* Cu3Ag3Al2 (space group Pmm2, #25): EAM (force field) V/N 15.4 Å³/atom
* K2RbAg3O6 (space group P2/m, #10): PBEsol V/N 16.1 Å³/atom
* SrCu2Se2 (space group P-3m1, #164): r²SCAN+D3(BJ) V/N 20.6 Å³/atom
* MnPt2Pd6 (space group C2/m): MACE-MPA-0 (machine-learned potential) (remark: not the ground state) V/N 15.3 Å³/atom
* ScPdCu2Ni2 (space group Imm2, #44): PBEsol V/N 12.8 Å³/atom
* HfPt2S6 (space group R-3): PET-OMAD-S+D3(BJ) (machine-learned potential) (remark: doubtful: it relaxed to a cell whose proportions differ from the given one's by over 8%) V/N 17.9 Å³/atom
* K2MoCl4Br2 (space group C2/m, #12): HISS V/N 29.6 Å³/atom
* Y6NiGe2 (space group P-62m): MACE-MPA-0 (machine-learned potential) V/N 25.0 Å³/atom
* Sc4SbTe3 (space group I4/mmm): r²SCAN V/N 25.5 Å³/atom
* ordered BaAgCuSe0.5S1.5 (space group Cm, #8): r²SCAN V/N 22.7 Å³/atom
* Cu3Pt2Ag4 (space group Fmm2, #42): PBEsol V/N 14.6 Å³/atom
* AgTeSe4 (space group P2/c, #13): PET-OMat-S (machine-learned potential) V/N 28.5 Å³/atom
* LiSmTe2 (space group R-3m, #166): MACE-MPA-0 (machine-learned potential) V/N 29.9 Å³/atom
* Hf3ZrAu4In2 (space group Amm2): MACE-MPA-0 (machine-learned potential) V/N 20.5 Å³/atom
* CaC4O4 (space group I41/amd): r²SCAN V/N 13.5 Å³/atom
* Cu2I3 (space group Cc, #9): SevenNet-0 (machine-learned potential) V/N 32.3 Å³/atom
* MgLa2ZrO6 (space group P2_1/c, #14): MACE-MPA-0 (machine-learned potential) V/N 13.6 Å³/atom
* CaMg6Gd (space group P-6m2, #187): mBEEF V/N 25.8 Å³/atom
* beta-thorium disilicide: PBEsol V/N 19.9 Å³/atom; vs measured: volume 19.35 Å³/atom (diffraction)
* TaFeAs (space group P-62m, #189): HSE06 (remark: doubtful: the cell isn't fully relaxed) V/N 14.6 Å³/atom
* VSnO4 (space group I4_1md, #109): r²SCAN V/N 11.0 Å³/atom
* SnNi2Se3 (space group P-3m1): SevenNet-l3i5 (machine-learned potential) V/N 20.4 Å³/atom
* Hf4GeC2Bi (space group P-6m2, #187): r²SCAN V/N 17.0 Å³/atom
* NbMo2Rh (space group Ama2, #40): PET-MAD-S 1.6 (machine-learned potential) V/N 15.7 Å³/atom